{"formula": "Y3Ge2Si2", "sg": "C2/m", "case": "(001) surface, 13.4 Å film", "xc": "r²SCAN+SOC", "E_vac − EF [eV]": 2.94}
{"formula": "TaWMo₂ intermetallic", "sg": "Immm", "xc": "EAM (force field)", "average volume per atom [A^3/atom]": 16.2}
{"formula": "RuB", "sg": "P-6m2", "case": "In substituting for Ru, 1 in 18", "xc": "r²SCAN+SOC", "remark": "doubtful", "substitution energy E_sub [eV]": 4.02}
{"formula": "GeInN₂Zr₄", "sg": "P-6m2", "case": "(11-20) facet, slab thickness = 4.9 Å", "xc": "HISS", "electronic density of states near the Fermi level (within about 0.2 eV) [states/eV per atom]": 0.535}
{"formula": "Sc5GaN6", "sg": "C2/m", "case": "(010) surface, 14.1 Å film", "xc": "GGA-PBEsol", "IP [eV]": 3.48}
{"formula": "O₈Si₃Ti", "sg": "C2", "case": "neutral point defect V_Si (site 1 of 2), simulation box of 24 atoms", "xc": "TASK", "total magnetization of the cell [μB]": 2, "largest atomic spin magnetic moment [μB]": 0.759}
{"formula": "Mo₃NbS₇Se", "sg": "Cm", "case": "neutral point defect V_Mo (next to 5 S and 1 Se), 24-atom simulation cell, with respect to the elemental phases", "xc": "rVV10", "remark": "doubtful: the cell, or its vacuum, may be too small for this result", "defect formation energy [eV]": 5.31}
{"formula": "In3Ga5P2As6", "sg": "C2", "case": "neutral Ga vacancy (site 4 of 4), 32-atom cell", "xc": "r²SCAN", "mean outward relaxation of the nearest neighbours around the defect [Å]": -0.090, "displacement d_max of the most displaced host atom [Å]": 0.333}
{"formula": "Hf3Zr3FeBi2", "sg": "P-62m", "xc": "TASK", "electronic density of states near the Fermi level (within about 0.4 eV) [states/eV per atom]": 0.758}
{"formula": "La4Ru4AlGa", "sg": "C2", "xc": "TM", "average volume per atom [A^3/atom]": 21.6}
{"formula": "NbW₃Mo₂ intermetallic", "sg": "P4/mmm", "case": "(101) facet, slab thickness = 12.0 Å", "xc": "r²SCAN", "mean NN distance [Å]": 2.668, "film thickness measured between the outermost atomic centers [Å]": 10.70, "shortest interatomic contact [Å]": 2.579}
{"formula": "hafnium titanium tin sulfide (Hf₂TiSnS₈)", "sg": "P2/m", "xc": "rev-vdW-DF2", "average volume per atom [A^3/atom]": 21.6}
{"formula": "antifluorite rubidium oxide", "case": "(110) facet, slab thickness = 4.7 Å", "xc": "r²SCAN+SOC", "EA [eV]": 0.96}
{"formula": "AgGaS2", "sg": "Pna21", "xc": "r²SCAN", "average volume per atom [A^3/atom]": 21.6, "measured": "AgGaS2 (I-42d): volume 21.30 Å³/atom (diffraction)"}
{"formula": "TaIr", "sg": "P4/mmm", "case": "(110) surface, 6.0 Å film", "xc": "HSE", "remark": "doubtful: it includes the strain energy of another functional's geometry", "surface energy γ [J/m^2]": 3.31}
{"formula": "tungsten hafnium titanium sulfide (WHfTiS₆)", "sg": "P312", "xc": "HSE", "calculated VBM–CBM gap [eV]": 0.00}
{"formula": "CuAl₅ intermetallic", "sg": "P4/mmm", "xc": "PBEsol+D3", "electronic density of states near the Fermi level (within about 0.2 eV) [states/eV per atom]": 0.369}
{"formula": "tantalum vanadium tungsten silicide (TaVWSi₆)", "sg": "Fmm2", "case": "(110) facet, slab thickness = 7.9 Å", "xc": "GGA-PBEsol", "electronic density of states near the Fermi level (within about 0.2 eV) [states/eV per atom]": 0.491}
{"formula": "C₂GeInTi₄", "sg": "P-6m2", "case": "neutral point defect V_In, simulation box of 32 atoms", "xc": "r²SCAN", "electronic density of states near the Fermi level (within about 0.4 eV) [states/eV per atom]": 0.489}
{"formula": "F₄OV₂", "sg": "P-1", "case": "neutral point defect v_F (3-fold site), simulation box of 28 atoms", "xc": "HSE", "calculated width of the largest electronic gap close to EF [eV]": 1.716, "calculated energy of the lowest unoccupied state relative to the highest occupied state [eV]": 1.716, "total magnetization of the cell [μB]": 17, "largest atomic spin magnetic moment [μB]": 2.273}
{"formula": "RhAg₂In intermetallic", "sg": "P4/mmm", "case": "neutral point defect V_Rh, 32-atom simulation cell, with respect to the elemental phases", "xc": "mBEEF", "remark": "doubtful: it includes the strain energy of another functional's geometry", "defect formation energy [eV]": 0.60}
{"formula": "Ba₂AgIn₂ intermetallic", "sg": "C2/m", "case": "(010) facet, slab thickness = 10.4 Å", "xc": "r²SCAN", "E_vac − EF [eV]": 2.86}
{"formula": "N₂S₃Cl₂ (thiodithiazyl dichloride)", "sg": "P2₁", "case": "atomically thin sheet, 3 layers thick", "xc": "HSE03", "electron band mass [m_e]": 1.04}
{"formula": "Ga4Al2PAs5", "sg": "R3", "xc": "LDA", "calculated width of the largest electronic gap close to EF [eV]": 0.720, "calculated energy of the lowest unoccupied state relative to the highest occupied state [eV]": 0.720}
{"formula": "FeCoGa intermetallic", "sg": "I4mm", "case": "(100) facet, slab thickness = 5.7 Å", "xc": "MACE-MPA-0 (machine-learned potential)", "surface energy γ [J/m^2]": 1.87}
{"formula": "stannite CdCu₂SiTe₄", "case": "point defect W_Cd, site fraction 1/4", "xc": "r²SCAN+rVV10", "remark": "doubtful: the moment doesn't fit the electron count, so bands are partly filled on this k-mesh", "total magnetization of the cell [μB]": 1.852, "largest atomic spin magnetic moment [μB]": 1.068}
{"formula": "TaSnPt2Se8", "sg": "Pm", "xc": "r²SCAN+D3(BJ)", "lattice parameter a [Å]": 5.872, "lattice constant b [Å]": 3.686, "cell length c [Å]": 12.94}
{"formula": "SrHg₂In₂ intermetallic", "sg": "I4/mmm", "case": "(100) facet, slab thickness = 9.1 Å", "xc": "GGA-PBEsol", "E_vac − EF [eV]": 3.74}
{"formula": "Al₃BNP₃", "sg": "Cm", "xc": "r²SCAN+D4", "electron band mass [m_e]": 0.24}
{"formula": "niobium iron germanide (NbFeGe)", "sg": "Pnma", "case": "(100) facet, slab thickness = 12.5 Å", "xc": "vdW-DF", "E_vac − EF [eV]": 4.63}
{"formula": "radium strontium fluoride (RaSr₂F₆)", "sg": "I4/mmm", "xc": "r²SCAN", "average volume per atom [A^3/atom]": 17.9}
{"formula": "zirconium tin telluride (ZrSnTe₄)", "sg": "Cmc2₁", "xc": "r²SCAN+rVV10", "mh* (harmonic average over directions) [m_e]": 0.412}